Computed values

According to PBE, a (100)-oriented surface of TeO3 [Pnma, No. 62] (5.3 Å thick) has a calculated band gap of 0.68 eV. When bulk TeO3 (VF3-type rhombohedral (phase I, beta-TeO3), R-3c) is measured, the band gap is 3.25 eV (powder).

According to PBE, SnGe2S3 [P3m1, No. 156] has a calculated band gap of 0.19 eV.

At the LDA level, a (10-10)-oriented surface of B4 ZnO (11.2 Å thick) shows a calculated band gap of 1.11 eV. Experimentally, bulk ZnO (P63mc) has a band gap of 3.3 eV (298 K).

According to HSE06@PBE, a (110)-oriented surface of InGa2N3 [Cmc2_1, No. 36] (9.9 Å thick) has a calculated band gap of 2.12 eV.